First-principles data

MgY₃Ag₄ (P4/mmm), neutral vacancy on the Mg sublattice (V_Mg), 32-atom host supercell
functional: DFT (r2SCAN)
average outward displacement of the defect's nearest neighbors: 0.123 Å
maximum host-atom displacement Δr_max: 0.126 Å

ZrNbBi (Fmmm)
functional: DFT (r2SCAN)
DOS within ~0.4 eV of E_F: 0.538 states/eV per atom
G_Hill: 29.40 GPa
polycrystalline Young's modulus (Hill): 81.01 GPa
Poisson's ratio (Voigt–Reuss–Hill average): 0.378
longitudinal sound velocity v_l (polycrystalline): 3.934 km/s
polycrystalline transverse sound velocity: 1.743 km/s

In2Ga3As3Sb2 (Cm)
functional: hybrid DFT (HSE06)
calculated E_g: 0.36 eV

CaC₂N₂S₂ (C2/c)
functional: PET-MAD-S 1.6 (machine-learned potential)
cell volume per atom: 17.2 A^3/atom
experiment: volume = 17.37 Å³/atom (diffraction)

Y7Pt2Se2 (Imm2), neutral Pt vacancy, 33-atom cell, from the pure elements
functional: r2SCAN+SOC
remark: doubtful: it includes the strain energy of another functional's geometry
formation enthalpy: 3.80 eV

In₃GaAl₂As₆ (Cm)
functional: AM05
calculated largest energy gap near the Fermi level: 0.368 eV
calculated HOMO-LUMO gap: 0.368 eV

HfTa₂Mn₃ (P4/mmm)
functional: PBEsol+DMFT
calculated E_g: 0.00 eV

MgCu2O3 (Pmmn), (010) surface, 4.7 Å film
functional: DFT (r2SCAN)
DOS within ~0.2 eV of E_F: 0.937 states/eV per atom